DFT results

Calculations on Sb-site Bi (site 1 of 5) in Al₂As₂Ga₅Sb₅ in P1, triclinic (1 in 10) with DFT-PBEsol yield a calculated gap between filled and empty levels of 0.000 eV.
With DFT-PBEsol, we obtain for manganese metagermanate in C2/c, monoclinic (remark: not the ground state) a volume of 11.8 Å³ per atom. Measurements on MnGeO3 (Pbca) find a volume of 12.20 Å³/atom (diffraction).
Calculations on Ir₄Co₂Ru₃ intermetallic in Immm, orthorhombic with hybrid DFT (HSE06) yield a calculated band gap of 0.00 eV.
With hybrid DFT (HSE06), we obtain for S-site Br in 3R-lithium titanium disulfide (3.12% Br) (remark: doubtful: the cells may differ in a second way, such as a distortion that only some of them made, so their differences needn't come from the stated change) a density of states within about 0.4 eV of the Fermi level of 0.250 states/eV per atom.
With DFT (r2SCAN), we obtain for indium copper bismuth antimonide (In₂Cu₂BiSb) in P4̄m2, tetragonal a density of 8.291 g/cm³, a mean distance to the nearest neighbour of 2.799 Å, a mean distance from Sb to its 4 nearest neighbours of 2.760 Å and a mean distance from Bi to its 4 nearest neighbours of 2.877 Å.
Calculations on Nb substituting for Si in orthorhombic BeSiN2 in Pna21 (1 in 8) with SOGGA yield a substitution energy of 3.65 eV.
Calculations on the (110) surface of Mo2C in Pbcn (11.1 Å film) with DFT-PBEsol yield a density of states within about 0.2 eV of the Fermi level of 0.602 states/eV per atom.
With optB86b-vdW, we obtain for LaYInGa intermetallic in F4̄3m, cubic a calculated band gap of 0.00 eV.
With DFT-PBEsol, we obtain for a (100) slab of BaAu intermetallic in Pnma, orthorhombic (4.1 Å film) a surface energy of 0.63 J/m².
Calculations on Mn substituting for Sc (site 1 of 3) in Sc5IrZn4 in P4/mmm (1 in 20) with DFT (r2SCAN) yield a substitution energy of 0.62 eV.
With DFT (r2SCAN), we obtain for Ta₂Fe₃Ga intermetallic in P6₃/mmc, hexagonal a lattice constant a of 4.836 Å and a lattice constant c of 8.033 Å.
Calculations on a neutral Rh monovacancy in IrRh intermetallic in R3̄m, rhombohedral (32-atom cell, Rh-rich) with PET-MAD-S 1.6 (machine-learned potential) yield a formation energy of 1.80 eV.
With hybrid DFT (HSE06), we obtain for lanthanum ruthenium selenide (La₅RuSe₄) in I4/m, tetragonal a calculated band gap of 0.00 eV.
Calculations on a (001) slab of scandium titanium silicide (ScTiSi) in P4/nmm, tetragonal (21.5 Å film) with vdW-DF-cx yield a work function of 2.63 eV.
Calculations on Ge₆S₃SnTe₄ in Cm, monoclinic with ωB97X yield a calculated widest gap near the Fermi level of 4.347 eV and a calculated gap between filled and empty levels of 4.347 eV.
Calculations on Sn-site Pb in calcium stannate in R3̄, rhombohedral (1 in 8) with LC-ωPBE yield a calculated widest gap near the Fermi level of 9.863 eV and a calculated gap between filled and empty levels of 9.863 eV. Experiment gives undoped CaSnO3 (R-3) a band gap of 4.4 eV (powder, optical absorption).
Calculations on a (100) slab of magnesium cadmium sulfide (Mg₂Cd₃S₅) in I4̄m2, tetragonal (6.1 Å film) with WC yield an ionization potential of 5.73 eV.
Calculations on hafnium zirconium zinc oxide (Hf₅ZrZn₂O₂) in Amm2, orthorhombic with DFT (r2SCAN) yield a bulk modulus of 158 GPa.
Calculations on a neutral Ta monovacancy (site 2 of 3) in CN₂Ta₆ in P3̄m1, trigonal (36-atom cell) with hybrid DFT (HSE06) yield a density of states within about 0.4 eV of the Fermi level of 0.325 states/eV per atom.
With PET-OMat-S (machine-learned potential), we obtain for titanium vanadium molybdenum nitride (TiVMo₂N₄) in P6̄m2, hexagonal a shear modulus (Hill average) of 229.7 GPa, a Young's modulus (Hill average) of 558.6 GPa, an elastic constant C11 of 580.3 GPa, an elastic constant C12 of 168.7 GPa, an elastic constant C13 of 174.8 GPa and an elastic constant C33 of 778.7 GPa.
Calculations on Zr-site Nb in potassium zirconium tantalum oxide (K₂ZrTaO₆) in Fm3̄m, cubic (1 in 4) with DFT (r2SCAN) yield a substitution energy of -0.45 eV.
Calculations on In-site Cu in indium monotelluride-II (1 in 16) with vdW-DF3-opt2 yield a density of states within about 0.4 eV of the Fermi level of 0.413 states/eV per atom.
Calculations on Zr₆CoSn₂ intermetallic in P6̄2m, hexagonal with MS0 yield a density of states within about 0.4 eV of the Fermi level of 1.022 states/eV per atom.
With DFT (r2SCAN), we obtain for zirconium gallium oxide (Zr₆GaO) in R3̄, rhombohedral a lattice constant a of 8.476 Å, a lattice constant c of 7.587 Å, a density of 6.682 g/cm³, a mean distance to the nearest neighbour of 2.367 Å and a mean distance from Ga to its 12 nearest neighbours of 3.131 Å.